Simulation summary

Formula & Space group & Case & Functional & Remark & Result & experiment \\
\hline
CsMg₃CdBi₃ & #25 & - & r2SCAN & - & average volume per atom 33.9 Å³/atom & - \\
C13H16Ru & P-1 & at 6 GPa & r2SCAN+D3(BJ) & - & frequency of the lowest Γ-point optical mode (negative values denote imaginary frequencies) 67.21 cm⁻¹ & - \\
Cs₂U₂O₇ & #12 & +2.25% (001) biaxial strain & r2SCAN & - & lattice parameter a 14.90 angstrom; cell length b 4.434 angstrom; lattice parameter c 7.426 angstrom; ρ 6.339 g/cm3; average nearest-neighbor distance ⟨dNN⟩ 2.165 angstrom; shortest bond length from O to its first coordination sphere 1.841 angstrom & - \\
Co10CuNi & Cm & - & r2SCAN & - & net magnetization 1.51 μB per atom & - \\
FeAlSe₃ & #36 & - & SevenNet-l3i5 (machine-learned potential) & doubtful: it relaxed to a cell whose proportions differ from the given one's by over 8%; without LO-TO splitting & top zone-centre optical mode 367 cm⁻¹ & - \\
Sr₂MgAl₃ & #8 & - & PET-OMat-S (machine-learned potential) & - & average volume per atom 26.9 Å³/atom & Sr2MgAl3 (P63/mmc): volume = 29.69 Å³/atom (293 K, diffraction) \\
WRu & P4/nmm & - & r2SCAN & - & ρ 15.89 g/cm3; average nearest-neighbor distance ⟨dNN⟩ 2.700 angstrom; lattice parameter a 2.727 angstrom; lattice parameter c 8.007 angstrom; average distance from the Ru site to its 8 nearest neighbors 2.700 angstrom & - \\
La₂Au₂Cu & #12 & - & PET-MAD-S 1.6 (machine-learned potential) & - & formation energy per atom -0.68 eV atom⁻¹ & - \\
Ga₂Te₅ & #87 & uniaxial strain ε = +3% along [100] & r2SCAN & - & calculated direct gap Eg,dir 1.413 eV & Ga2Te5 (I4/m): smallest direct gap = 1.36 eV (film, optical absorption corrected for scattering) \\
cubic perovskite TlMnCl₃ & #221 & - & DD-RSH-CAM & - & maximum site-projected spin moment 4.642 μB & TlMnCl3 (phase not stated): ordered moment = 4.7 μB (for Mn, 4.2 K, neutron diffraction) \\
CaV₂O₆ & #123 & - & SCAN & doubtful: it includes the strain energy of another functional's geometry & formation energy per atom -2.73 eV atom⁻¹ & CaV2O6 (C2/m): formation enthalpy = -2330 kJ/mol (298 K) \\
Nb₂CSe₂ & #164 & - & optB88-vdW & - & DOS near EF (about ±0.2 eV) 0.225 states/eV per atom & - \\
V₈CrW & #12 & - & r2SCAN & - & DOS near EF (about ±0.2 eV) 1.342 states/eV per atom & - \\
WAl2Mo2C5 & R3m & - & PET-OMAD-S (machine-learned potential) & without LO-TO splitting & top zone-centre optical mode 722 cm⁻¹ & - \\
Ni₇Sn & #225 & at 4.5 gigapascals & r2SCAN & - & DOS near EF (about ±0.2 eV) 0.997 states/eV per atom; spin polarization near the Fermi level -65.47 %; maximum site-projected spin moment 0.834 μB & - \\
Ru₆Cd₅P & #71 & at 5 gigapascals & BEEF-vdW & - & net magnetization 0.23 μB per atom & - \\